GaAl2P2As (space group P3m1) / r²SCAN / calculated band gap: 1.6 eV
Ti3STe5 (space group P3m1), ε_biax = +3% in the (0001) plane / BEEF-vdW / calculated band gap: 0.0 eV
Ni2Si (space group P63/mmc), on the lattice of Pd2Si / optB86b-vdW / calculated band gap: 0.0 eV; vs observed: unstrained Ni2Si (Pnma): band gap = 0 eV (metallic, no gap)
Hf3ZrBi2P2 (space group P3m1) / PET-OMat-S (machine-learned potential) / volume: 22 Å³/atom
Ag2BiSbO4 (space group C2), at the lattice parameters of K2BiSbO4 / GGA-PBEsol (remark: doubtful) / static permittivity: 12
Cd2SnSiAs4 (space group Ama2) / PET-OMAD-S (machine-learned potential) / volume: 26 Å³/atom
ZrAgSn (space group P-62m) / PET-MAD-S 1.6 (machine-learned potential) / lowest optical phonon at the zone centre (negative if imaginary): -31.21 cm⁻¹
MgB4 (space group Pnma), +1.2% biaxial strain in the (001) plane / mBJ / calculated band gap: 0.4 eV
Ta2Rh2In (space group I4/mmm) / MACE-MPA-0 (machine-learned potential) / bulk modulus: 131 GPa
LiGeNO (space group Pmmn), on the lattice of LiSnNO / WC / calculated band gap: 0.8 eV
CeCu2Si2 (space group I4/mmm) / GGA-PBEsol / volume: 16 Å³/atom; vs observed: volume = 16.59 Å³/atom (198 K, diffraction)
Hf2VGe2 (space group P4/mbm) / SG4 / density of states within about 0.2 eV of the Fermi level: 0.528 states/eV per atom
Sn2SiGe2 (space group R3m), -2.4% biaxial strain in the (0001) plane / r²SCAN / density of states within about 0.2 eV of the Fermi level: 0.116 states/eV per atom / energy relative to the unstrained cell: 13.68 meV/atom / mean in-plane stress, positive in tension: -3.270 GPa
Np3Tl (space group Pm-3m) / HISS / density of states within about 0.2 eV of the Fermi level: 0.551 states/eV per atom / spin polarisation near the Fermi level: 34.18 % / largest spin moment on one atom: 4.374 μB
K2TeI2Br2 (space group Pmmn) / HSE / energy relative to the Fmmm order: 0.901 meV/atom
In2BiSe (space group Cmmm) / PET-OMat-S (machine-learned potential) / volume: 29 Å³/atom